[r2SCAN+rVV10] tetragonal ZnAl2S4 (I-4, #82), spin-unpolarized: computed least direct gap = 3.65 eV
[DFT-HSE06] Sr3CaH6F2 (Pm): computed least direct gap = 5.24 eV, computed band gap with spin-orbit coupling = 4.72 eV
[DFT-r2SCAN] monoclinic Cu3VO6 (C2/m, #12): computed least direct gap = 0.18 eV
[r2SCAN+U] orthorhombic MgNi3Mn2O8 (Imm2, #44): computed least direct gap = 1.26 eV
[DFT-r2SCAN] monoclinic BaBiCuF7 (P21/c, #14): computed least direct gap = 1.88 eV
[DFT-HSE06] BaSrZr2O6 (Imm2): computed least direct gap = 5.10 eV
[DFT-r2SCAN] Sc2GaN3 (Imm2): computed least direct gap = 1.21 eV
[DFT-HSE06] Li2AgF6 (C2/m): computed least direct gap = 2.04 eV
[DFT-HSE06] tetragonal ordered Mg0.5Zn0.5Te (P-4m2, #115): computed least direct gap = 2.47 eV, density = 4.57 g/cm³, energy above competing phases = 16 meV/atom
[DFT-HSE06] orthorhombic LiScGeS4 (Pnma, #62): computed least direct gap = 2.47 eV
[DFT-HSE06] trigonal SiBr (P-3m1, #164): computed least direct gap = 1.88 eV
[DFT-r2SCAN] rhombohedral Sb(TeO3)I (R32, #155): computed least direct gap = 2.54 eV
[r2SCAN+rVV10] triclinic SnS(P2S6) (P1, #1): computed least direct gap = 1.42 eV
[DFT-HSE06] Cu3Mg3MnO8 (C2/m): computed least direct gap = 3.80 eV
[HSEsol] rhombohedral Zn2Sb2Te5 (R-3m, #166): computed least direct gap = 0.86 eV, computed band gap with spin-orbit coupling = 0.43 eV, density = 6.10 g/cm³, energy above competing phases = 52 meV/atom
[DFT-HSE06] monoclinic GeO2 (C2/m, #12): computed least direct gap = 4.14 eV, density = 6.07 g/cm³, energy above competing phases = 25 meV/atom; vs measured: GeO2 (rutile, P42/mnm): band gap 4.68 eV (10 K, optical absorption), density 6.2777 g/cm³ (298 K, X-ray density)
[r2SCAN+rVV10] monoclinic PtInS4 (P2/m, #10): computed least direct gap = 0.80 eV
[DFT-HSE06] calcite-type MgCO3: computed least direct gap = 7.69 eV
[DFT-r2SCAN] Sr2Zn2SiN4 (I-42m): computed least direct gap = 2.15 eV
[r2SCAN+U+rVV10] orthorhombic WSeF2 (Cmme, #67): computed least direct gap = 1.39 eV
[DFT-r2SCAN] orthorhombic NaSr2AsI2 (Pmmn, #59): computed least direct gap = 2.01 eV
[DFT-HSE06] SrV3NSe4 (P2/m): computed least direct gap = 1.00 eV, density = 4.99 g/cm³
[r2SCAN+rVV10] monoclinic AuO (C2/m, #12), spin-unpolarized: computed least direct gap = 0.65 eV
[DFT-HSE06] orthorhombic MgReN3 (Aem2, #39): computed least direct gap = 1.88 eV